First-principles data

GeSi2C2Sn (P3m1, No. 156), uniaxial [11-20] strain of -0.8%
functional: r²SCAN
volume per atom: 15.5 A^3/atom

La2GeBr2 (R-3m, No. 166), at the lattice parameters of La2GeI2
functional: r2SCAN+D3(BJ)
average distance from each atom to its closest neighbor: 3.101 Å
average distance from the Br site to its 3 nearest neighbors: 3.120 Å

Pb3WO5BrCl (Cmcm, No. 63), (010) in-plane biaxial strain of -3%, no out-of-plane cell relaxation
functional: PBE
directional harmonic mean hole mass ⟨1/mh*⟩⁻¹: 0.799 mₑ
strain-induced change in total energy: 15.49 meV/atom
avg. in-plane stress (+ = tension): -4.465 GPa

Sb2V2P3Cl3 (Pmm2, No. 25), under 1.5 GPa pressure
functional: PBEsol
mean density of states in a window of roughly ±0.2 eV centred on EF: 0.711 states/eV per atom
spin polarization around the Fermi energy: 29.42 %
max. atomic spin moment ms: 1.575 Bohr magnetons

Sb2WO6 (Aea2, No. 41), (010) plane strained biaxially by +1.5%
functional: PBEsol
longest center-to-vertex distance in the Sb coordination polyhedron: 2.393 Å
strain perpendicular to the (010) plane: -2.242 %

Co2PtPdSi2 (P-4m2, No. 115), uniaxial [001] strain of +4.5%
functional: revPBE
mean density of states in a window of roughly ±0.2 eV centred on EF: 0.544 states/eV per atom

KSbS2 (C2/c, No. 15)
functional: SCAN
directional harmonic mean hole mass ⟨1/mh*⟩⁻¹: 0.895 mₑ

W4S5Se3 (Cm, No. 8), uniaxial [001] strain of +1%
functional: GFN1-xTB (tight binding)
effective mass of electrons: 0.60 mₑ

Mg2Cu (P6222), +2% uniaxial strain along [1-100]
functional: EAM (force field)
remark: doubtful: it relaxed to a cell whose proportions differ from the given one's by over 8%
volume per atom: 19.7 A^3/atom
observed: unstrained Mg2Cu (Fddd): volume 18.22 Å³/atom (diffraction)

YScTa2O8 (P2, No. 3), (001) plane strained biaxially by +1.6%
functional: GLLB-SC
remark: doubtful
effective mass of electrons: 2.35 mₑ

RbCuScN2 (P-4m2)
functional: PBE
unit cell dimension a: 3.867 Å
lattice parameter c: 6.414 Å
volumetric mass density: 3.843 g cm⁻³
average distance from each atom to its closest neighbor: 2.296 Å
shortest center-to-vertex distance in the N coordination polyhedron: 2.105 Å
longest center-to-vertex distance in the N coordination polyhedron: 2.105 Å

WMo3O12 (Pm), +1.5% biaxial strain in the (001) plane
functional: LDA
effective mass of electrons: 1.12 mₑ